DFT results

| Crystal | Symmetry | System | Method | Remark | Result | experiment |
|---|---|---|---|---|---|---|
| LuNi2B2C | Fmmm | - | DFT-LDA | - | density of states within about 0.4 eV of the Fermi level 0.381 states/eV per atom | - |
| titanium arsenide | P63/mmc, hexagonal | neutral As monovacancy (site 2 of 2), cell size N_atoms = 32 | GGA-PBE | - | mean outward shift of the defect site's first shell of neighbours 0.118 Å; largest shift of a host atom 0.132 Å | - |
| SnGe2C | R3m, rhombohedral | Ge-site Ga (next to 3 Ge and 1 Sn), 1 in every 14 substituted | GGA-PBEsol | - | density of states within about 0.4 eV of the Fermi level 0.111 states/eV per atom | - |
| (11-20) Ba2PCl surface | R-3m, rhombohedral | 9.2 Å thick layer | SCAN | - | ionization energy 3.0 eV | - |
| ZrTiN2 | R-3m | - | PET-OMat-S (machine-learned potential) | - | volume 11 Å³/atom | - |
| cesium iodide | - | (001) film, ~12 Å thick, outermost Cs replaced by Rb | r2SCAN meta-GGA | - | ionization energy 5.8 eV | - |
| gamma-TiAl | P4/mmm | - | GGA-PBE | - | lattice constant a 2.826 Å; lattice constant c 4.064 Å; density 3.829 g/cm³; mean distance to the nearest neighbour 2.826 Å; shortest distance between two atoms 2.826 Å | TiAl (tetragonal P4/mmm): a = 2.831, c = 4.067 Å (phase in multiphase Ta-doped Ti-Al alloy, XRD Rietveld refinement); TiAl (γ, tetragonal, P4/mmm): density = 3.84 g/cm³ |
| δ′-LiAl3 | Pm-3m | (111) surface, 9.3 Å film | GGA-PBE | doubtful | density of states within about 0.2 eV of the Fermi level 0.382 states/eV per atom | - |
| Hf3SeS5 | P31m | - | GLLB-SC | - | theoretical smallest direct gap 2.311 eV | Hf3SeS5 (alloy, P-3m1): band gap = 1.73 eV (300 K, optical absorption edge) |
| LuCuNI | P3m1, trigonal | - | PBE+D3(BJ) | - | formation energy -1.0 eV/atom | - |
| HfSnTe4 | P2/m, monoclinic | - | PBE+D3(BJ) | - | volume 31 Å³/atom | - |
| ordered Sn0.125Ge0.625Si0.25 | Cm, monoclinic | Ge-site In (site 2 of 3), 10% In substitution | GGA-PBE | - | lattice constant a 8.222 Å; lattice constant b 8.297 Å; lattice constant c 7.131 Å; mean distance from the doped site to its 4 nearest neighbours 2.653 Å; change in volume per atom 2.767 % | - |